Computed values

| crystal | symmetry | system | theory | remark | result | experimental value |
|---|---|---|---|---|---|---|
| rutile stannic oxide (001) surface | - | 4.8 Å film | SevenNet-l3i5 (machine-learned potential) | - | specific surface energy 1.91 J/m2 | - |
| elemental silicon-I | - | substitutional Sb impurity, 6.25% Sb | DFT (r2SCAN) | - | lattice constant a 5.495 Å; average nearest-neighbor distance at the 4-coordinate dopant site 2.552 Å; ΔV_atom/V_atom 3.054 % | - |
| ordered PbSnS₁.₅Se₁.₅ | C2/m | - | PBE+D3(BJ) | - | average interlayer distance d 8.859 Å | - |
| platinum ditelluride | - | P-for-Te substitution in a sheet, 4.17% P | DFT (r2SCAN) | - | electron affinity 4.50 eV | - |
| KNaTe (001) surface | Pnma | 9.2 Å film | DFT (r2SCAN) | - | electron affinity 1.23 eV | - |
| thorite (thorium orthosilicate) | - | Y-for-Th substitution, 1 in 8 | DFT-LDA | doubtful: it includes the strain energy of another functional's geometry | substitution energy 3.41 eV | - |
| wurtzite cadmium(II) telluride | - | - | DFT (PBE) | - | mean atomic volume 36.3 Å³/atom | CdTe (F-43m): volume = 34.01 Å³/atom (diffraction) |
| zinc-blende indium(III) phosphide (110) surface | - | 10.5 Å film | RPBE+D3(BJ) | - | electron affinity 4.09 eV | electron affinity = 4.4 eV ((110) face, derived from the photoelectric threshold) |
| MgScSe₂I | I-4m2 | Zr-for-Sc substitution, 1 in 5 | HSEsol | - | calculated max. energy gap near EF 1.780 eV; calculated energy gap between occupied and unoccupied states 0.685 eV; total magnetic moment per cell 0.998 μB; largest on-site spin moment 0.624 μB | - |
| CoIrPdNi₅Si₈ | Pm | - | DFT (PBEsol) | - | mean atomic volume 12.4 Å³/atom | - |
| TiNbB₄ | P-3m1 | neutral Nb monovacancy, 54-atom cell, from the pure elements | DFT (PBEsol) | - | formation energy 2.82 eV | - |
| wurtzite magnesium telluride (10-10) surface | P6₃mc | 4.0 Å film | HSE06@PBE | - | IP 6.32 eV | - |
| Nb₂CS₂ | - | sheet | DFT (r2SCAN) | doubtful | near-Fermi-level density of states (DOS, window half-width ≈ 0.4 eV) 0.257 states/eV per atom | - |
| Ti₃Cr₂N₅ (100) surface | C2/m | 8.4 Å film | DFT (PBEsol) | - | average nearest-neighbour interatomic distance 1.948 Å; slab thickness between the outermost nuclei 7.243 Å; shortest interatomic distance 1.864 Å | - |
| Y2Te2Se | - | sheet | HSE03 | - | calculated max. energy gap near EF 1.320 eV; calculated energy gap between occupied and unoccupied states 1.320 eV | - |
| NiZnAl₂ (100) surface | P2₁/m | 6.2 Å film | DFT (PBE) | - | specific surface energy 1.06 J/m2 | - |